First-principles data

We ran DFT (r2SCAN) on zircon-type PrVO4 and found that its static k value is 10. When Hf3ZrO8 in P-1, #2 is calculated with hybrid DFT (HSE06), the static k value is 17. When melilite-type Ca2BeSi2O7 is calculated with DFT (r2SCAN), the static k value is 8. In experiments on HfTiO4 (alloy, Pbcn), the static permittivity is 33 (293 K, dielectric measurement at 1 kHz). When HfTiO4 in P21212 is calculated with hybrid DFT (HSE06), the static k value is 74. We ran DFT (r2SCAN) on Cs2Te4O9 in I-42d, #122 and found that its static k value is 32. Measurements on Ba2LaSbO6 (R-3) find a static permittivity of 15.8 (polycrystal, resonant modes of a filled microwave cavity). We ran hybrid DFT (HSE06) on Ba2LaSbO6 in R-3 and found that its static k value is 24. When dolomite-type SrSn(BO3)2 in R-3 is calculated with DFT (r2SCAN), the static k value is 9. When PrLuO3 in Pnma, #62 is calculated with DFT (r2SCAN), the static k value is 25.